When tetragonal Cs$_{2}$WOCl$_{5}$ (I4mm, tetragonal) is calculated with MACE-MPA-0 (machine-learned potential), the average volume per atom is 33 Å3/atom. We ran DFT-r2SCAN on tetragonal TiTa$_{2}$Ru$_{3}$ (P4/mmm, tetragonal) and found that its average volume per atom is 15 Å3/atom. We ran CAM-B3LYP+SOC on tetragonal KAg$_{2}$PSe$_{4}$ (I$\bar{4}$2m, tetragonal) and found that its average volume per atom is 27 Å3/atom. When trigonal In$_{3}$BP$_{3}$Sb (P3m1, trigonal) is calculated with N12, the average volume per atom is 23 Å3/atom. When hexagonal ScAlB$_{4}$ (P6/mmm, hexagonal) (1 + 1 superlattice) is calculated with mBEEF, the average volume per atom is 9 Å3/atom. We ran vdW-DF-cx on tetragonal LiIn$_{2}$BiS$_{2}$ (I$\bar{4}$m2, tetragonal) and found that its average volume per atom is 28 Å3/atom. We ran DFT-PBEsol on C40 VSi2 (P6422) and found that its average volume per atom is 12 Å3/atom. Experiment gives VSi2 (P6422) a volume of 12.82 Å³/atom (diffraction). We ran DFT-r2SCAN on tetragonal Y$_{3}$Ru$_{2}$Ni (P4/mmm, tetragonal) and found that its average volume per atom is 19 Å3/atom. When Zn5S3Te2 (C2) is calculated with MACE-MPA-0 (machine-learned potential), the average volume per atom is 24 Å3/atom. When rhombohedral In$_{4}$Ga$_{3}$P$_{3}$As$_{4}$ (R3m, rhombohedral) is calculated with DFT-HSE06, the average volume per atom is 25 Å3/atom. When trigonal ordered GaP$_{0.5}$As$_{0.5}$ (P3m1, trigonal) (-0.5% biaxial strain in the (0001) plane) is calculated with GFN1-xTB (tight binding), the average volume per atom is 23 Å3/atom. When monoclinic BaIn$_{2}$Te$_{3}$Se (C2, monoclinic) is calculated with DFT-r2SCAN, the average volume per atom is 37 Å3/atom. We ran r2SCAN+SOC on tetragonal MgAg$_{4}$Zn$_{2}$Ga (P4/mmm, tetragonal) and found that its average volume per atom is 16 Å3/atom. When monoclinic ordered Ba$_{2}$AsCl$_{0.5}$Br$_{0.5}$ (P2/m, monoclinic) is calculated with SevenNet-l3i5 (machine-learned potential), the average volume per atom is 38 Å3/atom. When orthorhombic In$_{2}$TeMoO$_{8}$ (Cmmm, orthorhombic) is calculated with DFT-PBEsol, the average volume per atom is 13 Å3/atom. When tetragonal ZrTiZnIn (P4mm, tetragonal) is calculated with DFT-HSE06, the average volume per atom is 19 Å3/atom.